Computed values

nickel (Fm-3m) was studied in DFT (PBEsol), where its volume per atom equals 10 Å3/atom. Experimentally, it has a volume of 10.94 Å³/atom (diffraction).
Ga2Al5P4As3 (R3m) was studied in DFT (PBEsol), where its volume per atom equals 21 Å3/atom.
Within PET-OMAD-S (machine-learned potential), ZnGeN2 (R-3m) is found to have a volume per atom of 13 Å3/atom. When ZnGeN2 (Pna21) is measured, the volume is 11.40 Å³/atom (diffraction).
Within GAM, LaOH (R-3m) is found to have a volume per atom of 16 Å3/atom.